## O$_{2}$U [Fm$\bar{3}$m, #225]
DFT-r2SCAN results
atomic volume: 13.6 A^3/atom
measured: volume 13.63 Å³/atom (diffraction)

## orthoferrite FeO$_{3}$Sm
r2SCANh results
atomic volume: 11.6 A^3/atom
measured: volume 11.63 Å³/atom (diffraction)

## half-Heusler HfNiSn [F$\bar{4}$3m, #216]
r2SCAN+rVV10 results
atomic volume: 18.5 A^3/atom
measured: volume 18.77 Å³/atom (diffraction)

## AuSe [C2/m]
optB88-vdW results
atomic volume: 24.1 A^3/atom
measured: volume 23.02 Å³/atom (diffraction)

## AgRb$_{2}$S$_{4}$V [Fddd, #70]
BLYP results
atomic volume: 32.3 A^3/atom
measured: volume 28.16 Å³/atom (diffraction)

## GaLiSe$_{2}$ [Pna2$_{1}$, #33]
PBE+D3 results
atomic volume: 22.9 A^3/atom
measured: volume 22.98 Å³/atom (diffraction)

## TiCl4 [P21/c]
DFT-r2SCAN results
atomic volume: 31.8 A^3/atom
measured: volume 29.62 Å³/atom (150 K, diffraction)

## SrSeO4 [P21/c]
AM05 results
atomic volume: 14.8 A^3/atom
measured: volume 14.52 Å³/atom (diffraction)